{"formula": "LiGaSe2", "sg": "R3m", "xc": "SevenNet-0 (machine-learned potential)", "bulk modulus [GPa]": 30}
{"formula": "PbBi2S2Te2", "sg": "R-3m", "xc": "LDA", "bulk modulus [GPa]": 48}
{"formula": "CdAs2O6", "sg": "P-31m", "xc": "r²SCAN", "bulk modulus [GPa]": 154}
{"formula": "Cs2AgInBr3Cl3", "sg": "Cmcm", "xc": "PET-OMAD-S (machine-learned potential)", "bulk modulus [GPa]": 27}
{"formula": "HfNbTi2O8", "sg": "C2/m", "xc": "MACE-MPA-0 (machine-learned potential)", "bulk modulus [GPa]": 185}
{"formula": "TiN", "case": "in the ScN lattice", "xc": "MACE-MPA-0 (machine-learned potential)", "bulk modulus [GPa]": 121, "measured": "unstrained TiN (rock-salt, Fm-3m): bulk modulus 318 GPa"}
{"formula": "Li2NbSbO6", "sg": "R-3", "xc": "PBE", "bulk modulus [GPa]": 144}
{"formula": "GaP", "xc": "r²SCAN+D3(BJ)", "bulk modulus [GPa]": 91, "measured": "bulk modulus 88.7 GPa"}
{"formula": "TiMo3", "sg": "Cmmm", "xc": "SevenNet-l3i5 (machine-learned potential)", "bulk modulus [GPa]": 219}
{"formula": "VFeGe", "sg": "P-62m", "xc": "PET-OMat-S (machine-learned potential)", "bulk modulus [GPa]": 157}
{"formula": "PdNiSi2", "sg": "Pmn21", "xc": "SevenNet-0 (machine-learned potential)", "remark": "doubtful: it relaxed to a cell whose proportions differ from the given one's by over 8%", "bulk modulus [GPa]": 150}
{"formula": "Ag6InSi", "sg": "P4/mmm", "xc": "PET-OMAD-S (machine-learned potential)", "bulk modulus [GPa]": 104}